{"compound": "monoclinic TiHf2S6", "space_group": "No. 12", "system": "(001) biaxial strain, ε = +2%", "method": "r2SCAN0", "calculated bandgap energy [eV]": 2.19}
{"compound": "cubic Ga4ZnCdO8", "space_group": "No. 216", "method": "SCAN", "E_f [eV per atom]": -1.94}
{"compound": "monoclinic LuYSi2O7", "space_group": "No. 5", "system": "ε_biax = +1.6% in the (001) plane, all other strains zero", "method": "HSE06@PBE", "calculated bandgap energy [eV]": 6.31}
{"compound": "trigonal TiTaS2Se2", "space_group": "No. 156", "method": "DFT-LDA", "density of states within about 0.4 eV of the Fermi energy [states/eV per atom]": 0.554}
{"compound": "Ga3AlO6", "space_group": "Cm", "system": "+2% uniaxial strain along [001], other dimensions held", "method": "DFT (PBEsol)", "mean nearest-neighbour distance [Å]": 1.868, "smallest first-neighbour distance of gallium [Å]": 1.842, "longest Ga–neighbour distance in the first coordination sphere [Å]": 2.083}
{"compound": "Rb5PF2", "space_group": "P4/mmm", "method": "PBE+D3(BJ)", "E_f [eV per atom]": -1.38}
{"compound": "hexagonal Na3Sb", "method": "HSE06 hybrid DFT", "calculated bandgap energy [eV]": 1.06, "experiment": "band gap = 1.1 eV (hexagonal, Na3As type, n-type)"}
{"compound": "HfZrO4", "space_group": "Pc", "method": "DFT (PBEsol)", "remark": "doubtful", "electron effective mass [m₀]": 1.89}
{"compound": "monoclinic Hf3GeSi2N8", "space_group": "No. 6", "method": "PET-OMAD-S (machine-learned potential)", "lowest Γ-point phonon frequency excluding acoustic modes (imaginary reported as negative) [1/cm]": -69.64}
{"compound": "TlKAs2F12", "space_group": "P-1", "method": "HSE06@PBE", "calculated bandgap energy [eV]": 5.98}
{"compound": "cubic ZrO2", "space_group": "Fm-3m", "method": "DFT-LDA", "remark": "without LO-TO splitting", "top zone-centre optical mode [1/cm]": 580, "experiment": "ZrO2 (monoclinic, P21/c): highest zone-centre phonon = 757 cm⁻¹ (highest Raman-active mode, Raman spectroscopy)"}
{"compound": "Ta3NbO10", "space_group": "Pm", "system": "-3.6% biaxial strain in the (001) plane", "method": "PET-OMAD-S (machine-learned potential)", "ΔE vs. the undeformed cell [meV/atom]": 21.67, "average in-plane stress (σ_xx + σ_yy)/2 (tensile > 0) [GPa]": -5.021}
{"compound": "cubic ZnIr4Zr", "space_group": "No. 216", "system": "pressure: 6 GPa", "method": "r2SCAN meta-GGA", "density of states within about 0.2 eV of the Fermi energy [states/eV per atom]": 0.711}
{"compound": "rhombohedral MoNb", "space_group": "No. 166", "method": "MACE-MPA-0 (machine-learned potential)", "remark": "without LO-TO splitting", "top zone-centre optical mode [1/cm]": 239}
{"compound": "orthorhombic Li4Cl3Br", "space_group": "No. 65", "method": "HSE06@PBE", "calculated bandgap energy [eV]": 6.57}
{"compound": "cubic HfB", "space_group": "No. 225", "system": "in the unit cell of HfC", "method": "revPBE", "remark": "without LO-TO splitting", "top zone-centre optical mode [1/cm]": 533}
{"compound": "orthorhombic Ti3HfN2", "space_group": "No. 38", "system": "(010) biaxial strain, ε = +1%", "method": "DFT (PBEsol)", "longest N–neighbour distance in the first coordination sphere [Å]": 2.214, "ε_⊥ (normal to the (010) plane) [%]": -0.529}
{"compound": "cinnabar HgTe", "system": "(0001) biaxial strain, ε = +1%", "method": "PET-OMat-S+D3(BJ) (machine-learned potential)", "ΔE vs. the undeformed cell [meV/atom]": 0.701, "average in-plane stress (σ_xx + σ_yy)/2 (tensile > 0) [GPa]": 0.317}
{"compound": "MgZn3O4", "space_group": "Amm2", "system": "-1.2% biaxial strain in the (010) plane", "method": "PBE0@PBE", "calculated bandgap energy [eV]": 3.88, "experiment": "MgZn3O4 (alloy, P63mc): band gap = 3.83 eV (film, optical absorption)"}
{"compound": "tetragonal Ag2Na2SeTe", "space_group": "No. 99", "method": "DFT-LDA", "mass density [g/cm^3]": 5.898, "mean nearest-neighbour distance [Å]": 2.841, "unit-cell parameter a [Å]": 4.281, "cell length c [Å]": 7.192, "avg. NN distance at the Ag site (12 neighbors) [Å]": 3.013}
{"compound": "berndtite (SnS2)", "space_group": "No. 164", "system": "(0001) biaxial strain, ε = -0.8%", "method": "HSE06@PBE", "calculated lowest direct band-gap energy E_dir [eV]": 2.700, "experiment": "unstrained SnS2 (CdI2 type (C6), P-3m1): smallest direct gap = 2.88 eV (direct transition, optical absorption)"}
{"compound": "rock-salt YAs", "space_group": "Fm-3m", "method": "DFT (PBE)", "compression modulus [GPa]": 77}
{"compound": "tetragonal RuZrPb2O6", "space_group": "No. 123", "method": "DFT (PBE)", "E_f [eV per atom]": -1.69}
{"compound": "rhombohedral Ta3MnLi2O8", "space_group": "No. 160", "system": "under uniaxial strain of +3% in the [0001] direction", "method": "DFT (PBEsol)", "atomic volume [A^3/atom]": 11.5}